Compound  Symmetry  Case  Theory  Remark  Result  measured
Tl2TiCl2Br4  C2/m  -  vdW-DF2  -  calculated E_gap 1.45 eV  -
La2IrAu3Al4  C222  Ga substituting for Au (4-fold site), 1 in 9  DFT (r2SCAN)  -  ΔE_sub 0.42 eV  -
BeZnCuGaSe4  I-4  -  PET-OMAD-S (machine-learned potential)  -  ΔEf -0.59 eV/atom  -
Li4WO5  P-1  -  HSEsol  -  calculated largest energy gap near the Fermi level 5.031 eV; calculated energy gap between occupied and unoccupied states 5.031 eV  optical gap 4.12 eV (powder, absorption onset in UV-Vis diffuse reflectance)
CdHg4S5  Cm  (010) slab, 6.2 Å slab  DFT (LDA)  -  VBM depth below vacuum 5.81 eV  -
FePd6Zn5  C2/m  -  DFT (r2SCAN)  -  length of lattice vector a 13.33 Å; lattice parameter b 5.768 Å; lattice parameter c 4.422 Å; ρ 10.15 g/cm³; average nearest-neighbor distance 2.630 Å; angle between the a and c axes of the conventional cell 100.6 °  -
Hf3Ni2SiGe3  Cm  -  hybrid DFT (HSE06)  -  V/N 15.7 Å3/atom  -
Pt2BiSb  P-6m2  neutral missing Sb atom (v_Sb), 32 atoms/cell  DFT (r2SCAN)  -  average outward movement of the atoms coordinating the defect site 0.127 Å; maximum displacement of a host atom from its unrelaxed position 0.161 Å  -
Ti4Ta4W3  C2/m  -  DFT (r2SCAN)  -  minimum atomic pair distance r_min 2.693 Å  -
V3W6Cr2  C2/m  (110) slab, 8.5 Å slab  r²SCAN+rVV10  -  E_vac − EF 4.72 eV  -
Cd5Zn3Se8  Cm  neutral Cd on the Zn site (Cd_Zn) (site 1 of 3), vs. pure elements, 32 atoms/cell  r²SCAN+D4  -  formation energy 0.05 eV  -
K2LaO6At  Fm-3m  (110) slab, 9.2 Å slab  hybrid DFT (HSE06)  -  VBM depth below vacuum 6.55 eV  -
Pb3SnO6  R-3  (11-20) slab, 11.9 Å slab  hybrid DFT (HSE06)  -  electron affinity χ 3.80 eV  -
Rh3Zn2Al  Cmmm  (010) slab, 18.9 Å slab  DFT (r2SCAN)  -  N(E) within ~0.2 eV of EF 0.364 states/eV per atom  -
Ti5In  P-62m  (10-10) slab, 4.4 Å slab  r²SCAN+SOC  -  calculated E_gap 0.00 eV  -
MgSn2O3  Pmmn  neutral Mg self-interstitial (Mg_i), 24 atoms/cell  HSE06+D3(BJ)  -  calculated largest energy gap near the Fermi level 1.250 eV; calculated energy gap between occupied and unoccupied states 1.250 eV  -
Zn5CdS2SeTe3  Cm  -  DFT (r2SCAN)  -  hole effective mass mh* harmonically averaged over directions 0.273 mₑ; enthalpy of mixing ΔH_mix from the Cm end members Cd6S2SeTe3 and Zn6S2SeTe3 -6.496 meV atom⁻¹  -
La3Al4Si6  P-3m1  neutral missing Al atom (v_Al) (site 1 of 2), 52 atoms/cell  DFT (r2SCAN)  -  average outward movement of the atoms coordinating the defect site -0.024 Å; maximum displacement of a host atom from its unrelaxed position 0.136 Å  -
HfNb4MoN6  R3  Bi atom occupying a Hf lattice site (Bi_Hf), 1/4 substitution  r²SCAN+SOC  doubtful: it includes the strain energy of another functional's geometry  ΔE_sub 8.65 eV  -
Mg2Cd3Te5  I-4m2  -  r²SCAN+D4  -  calculated E_gap 1.86 eV  Cd0.6Mg0.4Te (alloy, F-43m): band gap 2.35 eV (film, 5 K)
PdZn5  Cmmm  (010) slab, 5.8 Å slab  DFT (r2SCAN)  -  E_vac − EF 4.41 eV  -
CdZnTe2  R3m  In atom occupying a Zn lattice site (In_Zn), 1/7 substitution  DFT (r2SCAN)  doubtful  ΔE_sub 0.83 eV  -
La3YSc2O9  Cm  N atom occupying an O lattice site (N_O) (site 3 of 9), 1/27 substitution  DFT (r2SCAN)  -  length of lattice vector a 13.09 Å; lattice parameter b 3.885 Å; lattice parameter c 9.610 Å; avg. dopant–NN distance (7 neighbors) 2.590 Å; relative change in mean atomic volume 0.154 %  -
Hf3RhS6  R-3  (11-20) slab, 9.1 Å slab  DFT (r2SCAN)  -  E_vac − EF 5.06 eV  -